Calculated properties

[HSE03] hexagonal Rh-Co compound RhCo3 in P6_3/mmc: calculated VBM–CBM gap = 0.0 eV
[HSE06] molybdenum ruthenium germanide (MoRuGe), (11-20) film, approximately 8 Å thick, indexed in the ordered unit cell, with W on the outermost Ru sites: calculated VBM–CBM gap = 0.0 eV
[N12-SX] orthorhombic yttrium tungsten boride (YWB4) in Pbam, (0 1 0) facet, 5.8 Å thick layer: calculated VBM–CBM gap = 0.0 eV
[SCAN] orthorhombic yttrium lutetium sulfide (YLuS3) in Cmcm: calculated VBM–CBM gap = 1.1 eV
[r2SCAN] lanthanum oxide (LaO), (110) film, about 10 Å thick, with lutetium in place of the outermost lanthanum: calculated VBM–CBM gap = 0.0 eV
[HSE12] monoclinic silver palladium zinc silicide (Ag3PdZn2Si4) in C2: calculated VBM–CBM gap = 0.0 eV
[EV93] NbNi2, (001) film, about 11 Å thick (on the ordered crystal's own axes): calculated VBM–CBM gap = 0.0 eV
[HSE06] BiFeO3 in R-3c: calculated VBM–CBM gap = 2.1 eV
[r2SCAN] rhombohedral CaZnAsH in R-3m: calculated VBM–CBM gap = 1.1 eV
[PBEsol] (3 1 1) face-centered cubic Ir surface, 3.5 Å thick layer: calculated VBM–CBM gap = 0.0 eV [experiment: bulk Ir (fcc, Fm-3m): band gap = 0 eV (a metal, no gap)]
[HISS] (11-20) NiAs-type CoSb surface, 9.6 Å thick layer: calculated VBM–CBM gap = 0.0 eV
[HSE06] (0 0 1) orthorhombic Hf2ZrCN2 surface in Immm, 9.7 Å thick layer: calculated VBM–CBM gap = 0.0 eV
[HSEsol] (1 1 0) monoclinic PbSbO2I surface in P2_1/m, 11.0 Å thick layer: calculated VBM–CBM gap = 3.2 eV [experiment: bulk PbSbO2I (alloy, I4/mmm): band gap = 2.48 eV (UV/Vis diffuse reflectance)]
[r2SCAN] (0 0 1) orthorhombic La-Ni-Au compound LaNiAu2 surface in Cmcm, 11.2 Å thick layer: calculated VBM–CBM gap = 0.0 eV
[r2SCAN] trigonal magnesium beryllium selenide (MgBeSe2) in P3m1, (11-20) facet, 9.7 Å thick layer: calculated VBM–CBM gap = 3.6 eV
[HSE06] orthorhombic Li4CuNCl2 in Immm: calculated VBM–CBM gap = 2.5 eV
[HSEsol] (10-11) ilmenite-type ZnGeO3 surface, 8.2 Å thick layer: calculated VBM–CBM gap = 3.5 eV
[rev-vdW-DF2] orthorhombic palladium tin telluride (Pd5SnTe2) in Fmmm: calculated VBM–CBM gap = 0.0 eV
[OFR2] tetragonal Ba-Pt-Al compound BaPt2Al2 in I4/mmm: calculated VBM–CBM gap = 0.0 eV
[HSE12s] WPd4 in R-3m, (10-11) surface, 4.8 Å film: calculated VBM–CBM gap = 0.0 eV
[HSE06] tetragonal iron aluminum silicide (Fe5AlSi4) in P4/mmm: calculated VBM–CBM gap = 0.0 eV
[HSE06] La2PtSn2 in C2/m, (010) surface, 9.3 Å film: calculated VBM–CBM gap = 0.0 eV
[PBEsol] La8P4Se2S in C2/m: calculated VBM–CBM gap = 0.0 eV
[HISS] Bi2InSbTe6, (010) film, approximately 10 Å thick, indexed in the ordered unit cell, with Ga on the outermost Sb sites: calculated VBM–CBM gap = 0.0 eV